ordered IrRhZnAl0.75In0.25 (#111) | r²SCAN | volume: 13.8 Å³ per atom
EuFe2P2 (#139) | PBEsol | volume: 14.3 Å³ per atom
MgPb2Sn2S5 (R3m) | MACE-MPA-0 (machine-learned potential) | volume: 24.5 Å³ per atom
WMo2Al8 (C2/m) | MACE-MPA-0 (machine-learned potential) | volume: 14.7 Å³ per atom
ZrSnS2Se2 (#12) | HSE06+D3 | volume: 25.3 Å³ per atom
RhSbO4 (#109) | PBEsol | volume: 11.2 Å³ per atom
CaFeO3 (#62) | r²SCAN+rVV10 | volume: 10.4 Å³ per atom
Nb2AuC (#160) | PET-OMat-S (machine-learned potential) | volume: 15.3 Å³ per atom
Ir3Zn7 (#12) | PBEsol | volume: 13.5 Å³ per atom
MgLa3Al2 (P4/mmm) | PBEsol | volume: 27.5 Å³ per atom
CoCu8 (#71) | HSE06 (remark: doubtful) | volume: 12.1 Å³ per atom
NiAu2Ga2 (#156) | PET-OMat-S (machine-learned potential) | volume: 17.2 Å³ per atom
ordered W0.5Mo0.5Pt2 (#123) | EAM (force field) | volume: 15.6 Å³ per atom
AsP2S6 (#162) | vdW-DF3-opt1 | volume: 18.9 Å³ per atom
PtCu2 (P-3m1) | SevenNet-l3i5 (machine-learned potential) | volume: 13.4 Å³ per atom
Cs3InF4 (#160) | HSE06 | volume: 27.3 Å³ per atom
Y3AuZn2AlGa2 (#38) | BEEF-vdW | volume: 20.6 Å³ per atom
ordered Zr0.5Ti0.5Pd (#123) | SevenNet-l3i5 (machine-learned potential) | volume: 17.5 Å³ per atom
ScPtZn (P-62m) | r²SCAN | volume: 17.3 Å³ per atom
Ba4CuAgAu8Sb6 (#121) | PBEsol | volume: 24.7 Å³ per atom
CaIrGa4 (#51) | PET-MAD-S 1.6 (machine-learned potential) | volume: 18.4 Å³ per atom
MgYRh2SnSi (C2/m) | r²SCAN | volume: 18.3 Å³ per atom
Ga2InP2As (Pmm2) | PET-OMat-S (machine-learned potential) | volume: 23.6 Å³ per atom
CsAlSe2 (#40) | PBEsol | volume: 37.2 Å³ per atom
Hf3TiIr2Al16 (I4mm) | PET-OMat-S (machine-learned potential) | volume: 16.9 Å³ per atom
BiNbO4 (#88) | SevenNet-0 (machine-learned potential) | volume: 13.8 Å³ per atom [measured: BiNbO4 (P-1): volume = 13.55 Å³/atom (diffraction)]
CaIr2GaSi (#129) | r²SCAN | volume: 17.2 Å³ per atom
Ba2Mg5Si3 (#99) | PBEsol | volume: 24.9 Å³ per atom
CdSnO3 (#167) | MACE-MPA-0 (machine-learned potential) | volume: 12.7 Å³ per atom
Fe5Co6In (#12) | PET-OMat-S (machine-learned potential) | volume: 12.1 Å³ per atom
La2AgAuSi2 (#12) | PBEsol | volume: 22.6 Å³ per atom
CuAuInAlTe4 (I-4) | HSE06 | volume: 30.3 Å³ per atom